Calculated properties

1. calcite-type AlBO3 (space group R-3c): DFT (r2SCAN) elastic stiffness constant C33 354.1 GPa, elastic stiffness constant C44 120.2 GPa, Voigt-Reuss-Hill Poisson ratio ν_VRH 0.224, polycrystalline P-wave velocity 10.94 km s⁻¹, transverse acoustic velocity vT in polycrystalline form 6.521 km s⁻¹, Debye temperature derived from elastic moduli 1078 K
2. SiWO5 (space group Pmmm), P = 8 GPa: DFT (r2SCAN) near-Fermi-level density of states (DOS, window half-width ≈ 0.4 eV) 0.225 states/eV per atom
3. Al4PAs3 (space group Pmm2): DFT-PBEsol atomic volume 22.3 A^3/atom
4. LiCsGe2 (space group Imm2): r2SCAN+D3(BJ) (remark: doubtful: it includes the strain energy of another functional's geometry) formation enthalpy 0.10 eV/atom
5. Zn4Sb2S (space group P4/mmm): PET-MAD-S 1.6 (machine-learned potential) lowest optical-branch frequency at the BZ center (negative for an imaginary mode) -122.1 1/cm
6. Zn7S6Se (space group R3m): SevenNet-l3i5 (machine-learned potential) lowest optical-branch frequency at the BZ center (negative for an imaginary mode) 33.17 1/cm
7. CdZnLi2P2 (space group P-4m2), uniaxially strained by +2% along [100]: DFT-PBE atomic volume 17.7 A^3/atom
8. CuZnO2 (space group P-4m2): optB88-vdW (remark: doubtful: the run may have ended in a false, metastable or unconverged electronic or spin state) net magnetization 0.00 μB/atom
9. Al2B3N4P (space group Imm2): DFT-PBE atomic volume 8.9 A^3/atom
10. InBP2 (space group P-4m2), +3% biaxial strain in the (001) plane: LAK computed minimum direct band gap 0.937 eV
11. AlGa3O6 (space group Cm), (001) plane strained biaxially by +1.6%, remaining dimensions unchanged: PET-OMat-S (machine-learned potential) energy relative to the unstrained structure 6.499 meV/atom, avg. in-plane stress (+ = tension) 5.846 GPa
12. GaIn3N3Sb (space group Pmm2): DFT-PBE (remark: doubtful: it includes the strain energy of another functional's geometry) formation enthalpy 0.20 eV/atom
13. CoC2N2S2, two-dimensional (2D) nanosheet, uniaxial strain εyy = +3%, y in-plane and ⊥ shortest lattice vector: DFT-PBEsol largest local magnetic moment (spin contribution) 0.818 μB
14. NbZr2C3 (space group P-3m1): MACE-MPA-0 (machine-learned potential) atomic volume 12.5 A^3/atom
15. Ni2Pd2GeSi3 (space group Pm), (010) biaxial strain, ε = -2.4%: DFT (r2SCAN) near-Fermi-level density of states (DOS, window half-width ≈ 0.2 eV) 0.250 states/eV per atom
16. Ga2AlN3 (space group P63mc): hybrid DFT (HSE06) computed band gap 3.86 eV [experiment: Ga2AlN3 (alloy, P63mc): band gap 4.09 eV (film, photoluminescence peak)]
17. GePbC (space group P3m1): PET-OMAD-S (machine-learned potential) (remark: without LO-TO splitting) maximum zone-center phonon frequency (no LO-TO splitting) 684 1/cm
18. Ca2ScCoO5 (space group Ima2): PBE+U net magnetization 0.00 μB/atom
19. nickel arsenide (NiAs) (space group Cmc2_1): DFT (r2SCAN) near-Fermi-level density of states (DOS, window half-width ≈ 0.4 eV) 0.480 states/eV per atom
20. Rb2CaHfSe4 (space group C2/m), +2.4% uniaxial strain along [100]: GLLB-SC computed band gap 2.08 eV
21. Sn3Si5 (space group Pm): LAK orientationally averaged effective hole mass (harmonic average) 0.169 m0
22. WAl6O12 (space group R-3): HSE06@PBE computed band gap 4.99 eV
23. Fe3Ga (space group Fm-3m), on the lattice of Fe3Si: PET-OMat-S (machine-learned potential) lowest optical-branch frequency at the BZ center (negative for an imaginary mode) 227.9 1/cm
24. Ti3ZrSr4O12 (space group Pmmm): DFT-PBE electron band mass 0.61 m0